Compound  Symmetry  Case  expt.  Theory  Remark  Result
Hg5 Mg1 Se1 Te5  P3m1  uniaxial ε_[1-100] = -2.25%, ε_⊥ = 0  -  PET-OMAD-S+D3(BJ) (machine-learned potential)  -  E_strain 3.282 meV/atom; longitudinal stress in uniaxial tension (+) or compression (−) -1.489 GPa
As1 In4 P1 Sb2  Amm2  under 1 GPa pressure  -  r²SCAN  -  atomic volume 30.4 Å^3/atom
Cd3 Mg3 S2 Se4  P3m1  -  -  HSE  -  formation energy from the elements -1.10 eV per atom
C1 Si4  I41/amd  -  -  GGA-PBEsol  -  near-Fermi-level density of states (DOS, window half-width ≈ 0.2 eV) 0.103 states/eV per atom
S1 Se2 Sn2 Zn1  Cmc21  -  -  HSE  -  calculated band gap 1.84 eV
Br2 C6 F4  P21/c  -  -  r2SCAN+D3(BJ)-ATM  -  electron band mass 0.68 m₀
Mo1 Ni2 Zn1  P4/mmm  -  -  PET-OMat-S (machine-learned potential)  -  Voigt–Reuss–Hill shear modulus 83.53 GPa; polycrystalline Young's modulus (Hill) 217.9 GPa; elastic stiffness constant C11 324.4 GPa; elastic stiffness constant C12 101.0 GPa; elastic stiffness constant C13 148.7 GPa; elastic stiffness constant C33 232.9 GPa
Ba1 Pt1 Se6 Te1  P312  -  -  HSE  -  calculated band gap 0.50 eV
hexagonal boron nitride  -  (0001)-plane biaxial strain: -3%  -  r2SCAN+rVV10  -  strain component in the direction normal to (0001) -0.676 %
Ba1 Bi4 Cd4 S2 Sr3  Amm2  -  -  GGA-PBEsol  -  atomic volume 31.1 Å^3/atom
Pb4 Sc2 Y1  Immm  -  -  LDA  -  near-Fermi-level density of states (DOS, window half-width ≈ 0.2 eV) 0.580 states/eV per atom
O8 Ti3 V1  Immm  (100)-plane biaxial strain: -1.5%  -  r²SCAN  -  magnetic moment 0.08 μB per atom
As1 Cu1 K2 P1 Rb3  R-3m  R-3m ordered phase, 100% dissimilar pairs  -  GGA-PBEsol  doubtful  relative permittivity ε_r (electronic contribution, averaged over directions) 6.350; directionally averaged long-wavelength refractive index 2.520
Cu1 Ga1 In1 Pt1  F-43m  -  -  GGA-PBEsol  without LO-TO splitting  highest optical phonon frequency at Γ 163 1/cm
Hf2Ge  I4/mcm  +3% uniaxial strain along [110], other dimensions held  unstrained Hf2Ge (I4/mcm): band gap = 0 eV (metallic, no gap)  HSE  -  calculated band gap 0.00 eV
ruthenium metal  -  (0001)-plane biaxial strain: -0.8%  -  GGA-PBEsol  without LO-TO splitting  highest optical phonon frequency at Γ 262 1/cm